## SnSb2Te4 (R-3m), sheet, 1 layer
LDA results
VBM depth below vacuum: 5.09 eV

## Zn2Cd3MgS6 (P3m1), Li_Cd (site 2 of 3), 1 out of 9
LDA results
remark: doubtful
total spin magnetic moment of the cell: 0.000 μ_B
largest on-site spin moment: 0.000 μ_B

## AlScMgO4 (R3m), (11-20) facet, film 6.5 angstroms in thickness
HSE06 results
calculated direct band gap: 5.139 eV

## MoAs2 (molybdenum diarsenide) (C2/m), (100) facet, film 11.8 angstroms in thickness
LDA results
remark: doubtful: it includes the strain energy of another functional's geometry
surface energy γ: 1.52 J m⁻²

## Y2In (P63/mmc)
MACE-MPA-0 (machine-learned potential) results
volume: 28.3 A^3/atom
lab value: volume 28.26 Å³/atom (diffraction)

## BiYNa (I4/mmm)
SevenNet-0 (machine-learned potential) results
min. optical phonon freq. at Γ (imag. as negative): 42.22 cm⁻¹

## B2 ZnAu, (110) facet, film 6.7 angstroms in thickness
PBE results
density of states within about 0.2 eV of the Fermi energy: 0.405 states/eV per atom

## Ca3PI3 (Pm-3m), neutral I_P, 28-atom supercell, elemental reference states
PBE results
E_f: 0.03 eV

## PbBaS2O6 (P21/m)
PBEsol results
E_f: -1.81 eV atom⁻¹

## ordered AlAs0.5P0.5 (P-4m2)
PBE results
volume: 22.1 A^3/atom

## ThCr2Si2-type Co2LaP2, (101) facet, film 7.1 angstroms in thickness
PBE results
work function: 4.22 eV

## ScAl5N6 (R3), neutral Al vacancy (site 2 of 3), 24-atom cell
PBE results
total spin magnetic moment of the cell: 3 μ_B
largest on-site spin moment: 0.526 μ_B

## HfVO4 (P21/c)
PBEsol results
remark: without LO-TO splitting
top zone-centre optical mode: 761 cm⁻¹

## α-CsCl (Pm-3m), (110) surface, 14.1 Å film
LDA results
VBM depth below vacuum: 5.69 eV
lab value: CsCl (Pm-3m): ionisation energy 7.71 eV (photoelectric threshold)

## SnPb3S4 (P4/mmm)
MACE-MPA-0 (machine-learned potential) results
E_f: -0.51 eV atom⁻¹

## ordered W0.75Mo0.25S0.5Se1.5 (P3m1), As_Se (site 3 of 6), As doping level: 16.7%
optB88-vdW results
calculated HOMO-LUMO gap: 0.000 eV